{"compound": "GeS", "space_group": "Pm", "method": "DD-r²SCANH with spin-orbit coupling", "theoretical band gap [eV]": 1.15, "lab value": "GeS (orthorhombic): band gap 1.6 eV (indirect)"}
{"compound": "Nb2O3", "space_group": "P4/mmm", "method": "r²SCAN", "theoretical band gap [eV]": 0.00}
{"compound": "Ba2PbO3", "space_group": "P213", "method": "HSE", "theoretical band gap [eV]": 3.82}
{"compound": "Al4Ge3O12", "space_group": "P21212", "method": "HSE", "theoretical band gap [eV]": 5.28}
{"compound": "zinc monouranate", "space_group": "R-3m, no. 166", "method": "GGA-PBEsol", "theoretical band gap [eV]": 2.13}
{"compound": "V-Mn-Co compound V4Mn3Co", "space_group": "R-3m, no. 166", "method": "r²SCAN", "theoretical band gap [eV]": 0.00}
{"compound": "Ca2MnMo7NaO32Sr5", "space_group": "P2, no. 3", "method": "HSE", "theoretical band gap [eV]": 2.29}
{"compound": "AcAsS", "space_group": "P21/m, no. 11", "method": "HSE", "theoretical band gap [eV]": 0.90}
{"compound": "calcium lanthanum oxide (CaLa2O2)", "space_group": "I4/mmm, no. 139", "method": "HSE", "theoretical band gap [eV]": 0.00}
{"compound": "silver copper tantalum selenide (AgCu2TaSe4)", "space_group": "Pma2, no. 28", "method": "HSE", "theoretical band gap [eV]": 2.38}
{"compound": "gallium zirconium selenide (Ga2ZrSe4)", "space_group": "R3m, no. 160", "method": "HSE", "theoretical band gap [eV]": 0.00}
{"compound": "KTaN2", "space_group": "R3", "method": "HSE", "theoretical band gap [eV]": 2.84, "lab value": "KTaN2 (Pbca): band gap 2.5 eV (powder, diffuse reflectance)"}
{"compound": "Ba21P4S14", "space_group": "C2/m", "system": "no spin", "method": "r²SCAN+rVV10", "theoretical band gap [eV]": 0.00}
{"compound": "zinc tin tantalum oxide (Zn2Sn3Ta2O13)", "space_group": "P21/c, no. 14", "method": "r²SCAN", "theoretical band gap [eV]": 2.01}
{"compound": "Bi(SO3)F", "space_group": "P21/m", "method": "r²SCAN+rVV10", "theoretical band gap [eV]": 3.96}
{"compound": "H3IK5Sb", "space_group": "P4mm, no. 99", "method": "HSE", "theoretical band gap [eV]": 2.39}
{"compound": "CsN35Si14Ta14", "space_group": "P-3, no. 147", "method": "r²SCAN", "theoretical band gap [eV]": 0.00}
{"compound": "calcium zinc arsenide (CaZn3As3)", "space_group": "P63/mmc, no. 194", "method": "r²SCAN", "theoretical band gap [eV]": 0.00}
{"compound": "As3CuGa4S2", "space_group": "I-4m2, no. 119", "method": "HSE", "theoretical band gap [eV]": 1.17}
{"compound": "ordered Cd0.5Zn0.5S", "space_group": "R32, no. 155", "method": "HSE", "theoretical band gap [eV]": 2.65}
{"compound": "ordered Cd0.5Zn0.5BeS2", "space_group": "Pc, no. 7", "method": "r²SCAN+rVV10", "theoretical band gap [eV]": 3.50}
{"compound": "LiBa3TeF5", "space_group": "P4/nmm", "method": "HSE", "theoretical band gap [eV]": 3.49}
{"compound": "silver telluride (Ag10Te)", "space_group": "I4/mmm, no. 139", "method": "r²SCAN+rVV10", "theoretical band gap [eV]": 0.00}
{"compound": "lithium magnesium hafnium nitride (Li2MgHf2N4)", "space_group": "Pm, no. 6", "method": "HSE", "theoretical band gap [eV]": 2.86}